Calculated properties

Q: What does MS2 give for Al2PAs in P3m1 (+0.75% biaxial strain in the (0001) plane)?
A: The theoretical electronic band gap is 1.76 eV.

Q: What does RPBE+D3 give for Ga<sub>4</sub>Al<sub>2</sub>P<sub>5</sub>Sb in Pm, No. 6?
A: The theoretical electronic band gap is 0.67 eV.

Task: estimate the PBE result for PbTi2SnO6 in P4/mmm.
Answer: theoretical electronic band gap 1.22 eV

In the lab, unstrained TaNO (P21/c) shows a band gap of 2.5 eV (approximate value).
Task: estimate the PBE0@PBE result for baddeleyite-type TaNO (ε_[001] = -1.2%, uniaxial).
Answer: theoretical electronic band gap 3.93 eV

Task: estimate the LDA (VWN) result for ordered Sc<sub>0.5</sub>In<sub>0.5</sub>N in Pm, No. 6 (ε_[100] = -3%, uniaxial).
Answer: theoretical electronic band gap 1.29 eV

As measured, unstrained ScPO4 (I41/amd) has an optical gap of 7.5 eV (powder, exciton peak in VUV luminescence excitation spectrum).
Task: estimate the r2SCAN result for scandium(III) phosphate in I-4, No. 82 ((001) biaxial strain, ε = +0.8%).
Answer: theoretical electronic band gap 5.73 eV

Experimentally, BaSnO3 (Pm-3m) has a band gap of 3.1 eV (perovskite).
Task: estimate the PBE0@PBE result for cubic perovskite barium metastannate.
Answer: theoretical electronic band gap 3.23 eV

Task: estimate the HSE06@PBE result for W<sub>2</sub>TeO<sub>9</sub> in Cmmm, No. 65 (ε_[001] = -3.6%, uniaxial).
Answer: theoretical electronic band gap 2.37 eV

Task: estimate the PBEsol result for Sn<sub>2</sub>TiN<sub>2</sub>O in I4/mmm, No. 139.
Answer: theoretical electronic band gap 0.00 eV

Q: What does HSE06@PBE give for Li<sub>2</sub>NbSbO<sub>6</sub> in R3, No. 146?
A: The theoretical electronic band gap is 4.69 eV.

In experiments on RbLaS2 (R-3m), the band gap is 3.84 eV (doped, band edge in photoluminescence excitation).
Q: What does HSE06@PBE give for RbLaS2 in R-3m (-1.6% uniaxial strain along [0001])?
A: The theoretical electronic band gap is 3.56 eV.

Q: What does HSE06@PBE give for GaAl<sub>2</sub>PAs<sub>2</sub> in P3m1, No. 156 ((0001) biaxial strain, ε = +0.75%)?
A: The theoretical electronic band gap is 1.73 eV.